DFT results

PBE predicts that the (10-10) surface of MgCd2Se3 (P63mc) (11.3 Å film) has an ionisation energy of 5.81 eV. PBEsol predicts that the (110) thortveitite-type O₇Sc₂Si₂ surface (film 15.2 angstroms in thickness) has a surface energy of 0.96 J m-2. MACE-MPA-0 (machine-learned potential) gives GaN₂Sc (P3m1) a bulk modulus B of 105 GPa. HSE06 predicts that Al₃BGa₂In₃N₁₂Sc₃ (P3) (remark: doubtful: it includes the strain energy of another functional's geometry) has a ΔE_mix vs. P31m Sc₃Ga₅BAl₃N₁₂ and P31m Sc₃In₅BAl₃N₁₂ of 9.033 meV atom⁻¹. PBE+D3(BJ) gives Al₂As₅GaIn₂ (R3m) (remark: doubtful: it includes the strain energy of another functional's geometry) a formation energy per atom of -0.30 eV per atom. r²SCAN+D3(BJ) gives a neutral Ta vacancy (next to 3 S and 3 Se) in Mo₂SSe₇Ta₂ (P3m1) (36-atom supercell) an avg. 1NN radial relaxation around the defect (+ outward, − inward) of 0.555 angstrom and a displacement d_max of the most displaced host atom of 1.634 angstrom. PBE predicts that InN₆Y₅ (C2/m) has a density ρ of 6.144 g/cm^3, a mean nearest-neighbour (NN) spacing of 2.416 angstrom, a cell parameter a of 17.81 angstrom, a lattice parameter b of 3.454 angstrom, a c-axis lattice parameter of 5.980 angstrom and a β (conventional cell) of 109.0 deg. PBE+D3(BJ) gives a Bi dopant on a S site (site 1 of 3) in S₆SnTi₂ (P-3m1) (dopant: Bi, 4.17%) a cell parameter a of 3.486 angstrom, a c-axis lattice parameter of 17.06 angstrom, a mean dopant-site bond length (CN = 3) of 2.987 angstrom and an atomic volume change ΔΩ/Ω_0 of 1.020 %. PET-MAD-S 1.6 (machine-learned potential) predicts that a Sn dopant on a Si site in CuLaSi (P6₃/mmc) (1 of 8 replaced) has an energy of substitution of 0.24 eV. PBEsol predicts that the (11-20) AgCo surface (P-6m2) (film 6.7 angstroms in thickness) has a density of electronic states g(E) within roughly 0.2 eV on either side of the Fermi level of 1.182 states/eV per atom, a spin polarization around the Fermi energy of -73.86 % and a highest spin moment of any atom of 1.819 μ_B. PBE predicts that the (110) surface of LaB5P (P4mm) (8.9 Å film) has a surface energy of 1.89 J m-2. r²SCAN+rVV10 predicts that neutral Mo on the S site in 2H-MoS₂ (24-atom supercell) has a net spin magnetic moment per cell of 2 μ_B and a highest spin moment of any atom of 1.830 μ_B. RPBE gives O₄SiSn (C2) (remark: doubtful) a hole effective mass (harmonic mean over directions) of 4.786 m₀. PBEsol gives a (110)-oriented film of InN₂Sc (≈9-Å-thick layer, film plane {100} in the underlying cubic frame, outermost Sc exchanged for Ga) (remark: doubtful) a work function φ of 4.60 eV. PBE+D3(BJ) gives a two-dimensional crystal of MoSTe₇W₃ (Pm) (2 layers thick) a cleavage energy of 0.58 J m-2. PBEsol gives the (111) Cu3Au-type NaPb₃ surface (film 8.4 angstroms in thickness) a work function φ of 3.72 eV. PBE gives an Al dopant on a Si site (site 1 of 2) in α-N₄Si₃ (P31c) (1 of 12 replaced) a cell parameter a of 7.861 angstrom, a c-axis lattice parameter of 5.668 angstrom, a mean dopant-site bond length (CN = 4) of 1.847 angstrom and an atomic volume change ΔΩ/Ω_0 of 1.566 %. PBEsol gives the (10-10) hcp Tc surface (film 11.8 angstroms in thickness) a work function φ of 4.58 eV. In the lab, Tc (P63/mmc) shows a work function of 4.58 eV (polycrystal). RPBE predicts that the (100) NbTaTe₈ surface (P422) (film 6.5 angstroms in thickness) (remark: doubtful: it includes the strain energy of another functional's geometry) has a surface energy of -0.06 J m-2. vdW-DF2 predicts that the (010) O₅Ta₂ surface (Cmmm) (film 6.6 angstroms in thickness) has a computed direct gap E_g,dir of 2.708 eV. As measured, bulk O5Ta2 (Amm2) has a band gap of 4.0 eV (powder, diffuse reflectance). WC gives perovskite NO₂SrTa (I4/mcm) (remark: doubtful: it includes the strain energy of another functional's geometry) a formation energy per atom of -2.45 eV per atom. LDA predicts that CGe₃ (P3m1) has an atomic volume of 16.6 Å3/atom. SCAN predicts that the (11-20) AsBr₂KSn₂ surface (P-6m2) (film 4.2 angstroms in thickness) (remark: doubtful: it includes the strain energy of another functional's geometry) has a surface energy of 0.20 J m-2. PBEsol gives a neutral Ga vacancy (site 1 of 2) in GaAlN2 (P3m1) (32-atom cell) an avg. 1NN radial relaxation around the defect (+ outward, − inward) of 0.183 angstrom and a displacement d_max of the most displaced host atom of 0.237 angstrom.